DFT results

Q: What does r2SCAN-L give for NiSnF6 (space group R-3) (-2% uniaxial strain along [0001])?
A: The mean atomic volume is 13 Å^3/atom.
Experimentally, unstrained NiSnF6 (R-3) has a volume of 13.18 Å³/atom (diffraction).

Task: estimate the DFT-HSE06 result for Pb2ClF5 (space group I4mm).
Answer: mean atomic volume 25 Å^3/atom

Task: estimate the DFT-HSE06 result for ordered Hf1.5Ti0.5CN (space group P4mm).
Answer: E_f -1.4 eV/atom

Task: estimate the DFT-PBEsol result for Sb1 Sc2 (space group P4/nmm).
Answer: DOS within ~0.2 eV of EF 0.888 states/eV per atom, ħω_p (directional average) 2.841 eV, basal-plane Drude plasma energy ħω_p 3.362 eV, intraband plasma frequency ωp (E ∥ c) 1.266 eV, ρ0λ averaged over transport directions 18.30 10⁻¹⁶ Ω m² and basal-plane ρλ 13.12 10⁻¹⁶ Ω m²

Q: What does DFT-PBEsol give for K1 La1 O6 Si2 (space group Fm-3m)?
A: The elastic Debye temperature θD is 802.8 K.

Task: estimate the HISS+SOC result for As1 N2 Ti3 (space group P63/mmc) (in the Ti3AuN2 lattice).
Answer: calculated energy band gap 0.0 eV

Task: estimate the DFT-r2SCAN result for ordered LiNbSe1.5S0.5 (space group P3m1) (ε_[11-20] = -1.5%, uniaxial).
Answer: strain-induced change in total energy 1.964 meV per atom and axial stress under uniaxial loading (tensile positive) -2.418 GPa

Task: estimate the optPBE-vdW result for Al4 Co1 (space group R-3m).
Answer: calculated energy band gap 0.0 eV